When CsO$_{4}$I [F$\bar{4}$3m] is calculated with PBEsol+D3(BJ), the volume is 23.4 Å³/atom. When CsO4I (Pnma) is measured, the volume is 21.20 Å³/atom (diffraction). When Co$_{2}$AlSi [Fm$\bar{3}$m] ((110) in-plane biaxial strain of -0.8%) is calculated with vdW-DF2, the volume is 11.5 Å³/atom. We ran DFT (LDA) on BaSrSnGe [Amm2] and found that its volume is 32.0 Å³/atom. We ran PET-OMAD-S (machine-learned potential) on CaSc$_{3}$ [P$\bar{6}$m2] and found that its volume is 26.6 Å³/atom. We ran HISS on NiGe [P4/nmm] ((110) in-plane biaxial strain of -3%) and found that its volume is 12.1 Å³/atom. Experiment gives unstrained NiGe (Pnma) a volume of 13.40 Å³/atom (diffraction). We ran SevenNet-l3i5 (machine-learned potential) on TaHfC [P-1] and found that its volume is 15.2 Å³/atom. When TiPd$_{2}$Cu [I4/mmm] is calculated with HISS+SOC, the volume is 14.0 Å³/atom. When HfSnS$_{4}$ [P$\bar{3}$m1] is calculated with r²SCAN+rVV10, the volume is 22.6 Å³/atom. When BaSr$_{3}$Bi$_{2}$O [Immm] is calculated with DFT-HSE06, the volume is 33.3 Å³/atom. We ran optB88-vdW on WMo [P4$_{2}$/mmc] and found that its volume is 16.2 Å³/atom. We ran DFT (LDA) on Mg$_{2}$Al$_{2}$Se$_{3}$Te$_{2}$ [P$\bar{3}$m1] and found that its volume is 24.9 Å³/atom. We ran MACE-MPA-0+D3(BJ) (machine-learned potential) on LiCdPO$_{4}$ [I$\bar{4}$] and found that its volume is 13.3 Å³/atom. As measured, LiCdPO4 (Pna21) has a volume of 11.54 Å³/atom (diffraction). When Sn3GeS2Se6 [P3m1] (+1.6% biaxial strain in the (0001) plane) is calculated with rVV10, the volume is 25.4 Å³/atom. When Mg$_{2}$Hf$_{3}$GeO$_{10}$ [Cm] is calculated with DFT-PBEsol, the volume is 12.6 Å³/atom. When K$_{2}$SrSiO$_{4}$ [I$\bar{4}$2m] is calculated with SOGGA11, the volume is 20.0 Å³/atom. We ran DFT-PBEsol on FrRuCl$_{6}$ [R$\bar{3}$] (remark: not the ground state) and found that its volume is 28.1 Å³/atom. When In$_{5}$P$_{2}$As$_{2}$Sb [I$\bar{4}$m2] is calculated with DFT-r2SCAN, the volume is 28.6 Å³/atom. When Rb$_{2}$ZrClI$_{3}$Br$_{2}$ [Cm] (ε_[001] = +3%, uniaxial) is calculated with HISS, the volume is 40.4 Å³/atom. When Ba2TeH2 [P-3m1] (at 8 GPa) is calculated with DFT-r2SCAN, the volume is 25.0 Å³/atom. When BaMgIn$_{3}$ [I$\bar{4}$m2] is calculated with PET-OMAD-S (machine-learned potential), the volume is 28.5 Å³/atom. We ran DFT-PBEsol on Na$_{2}$ScSbS$_{4}$ [P2/m] and found that its volume is 21.1 Å³/atom. When ScHf4Ti [Amm2] (-1.2% biaxial strain in the (100) plane) is calculated with PET-OMat-S (machine-learned potential), the volume is 21.3 Å³/atom. We ran DFT-PBEsol on Ti$_{3}$Ir$_{2}$ZnGa$_{2}$Al [Amm2] and found that its volume is 14.8 Å³/atom. When Ti$_{2}$Ta$_{3}$WC$_{3}$ [P3m1] is calculated with SOGGA, the volume is 13.0 Å³/atom. When Zn$_{4}$TeSe$_{3}$ [P$\bar{4}$3m] is calculated with PET-MAD-S 1.6 (machine-learned potential), the volume is 24.1 Å³/atom. We ran SevenNet-0 (machine-learned potential) on Hf2WSi6 [C222] and found that its volume is 15.1 Å³/atom. When Ti$_{6}$Ga$_{2}$BC [Fm$\bar{3}$m] is calculated with SCAN+rVV10, the volume is 14.6 Å³/atom. When hexagonal-diamond Ge ((0001) in-plane biaxial strain of +0.8%) is calculated with DFT-r2SCAN, the volume is 23.1 Å³/atom. In experiments on unstrained Ge (Fd-3m), the volume is 22.63 Å³/atom (298 K, diffraction). When SrCu$_{4}$Sb$_{2}$ [R$\bar{3}$m] is calculated with DFT-HSE06, the volume is 19.8 Å³/atom. We ran r²SCAN+SOC on Hf$_{2}$W$_{3}$ [R$\bar{3}$m] and found that its volume is 17.6 Å³/atom. When Ag$_{4}$TeSe [P4mm] is calculated with DFT (LDA), the volume is 22.8 Å³/atom. We ran r²SCAN+SOC on TaMoW$_{8}$ [P$\bar{1}$] and found that its volume is 16.1 Å³/atom.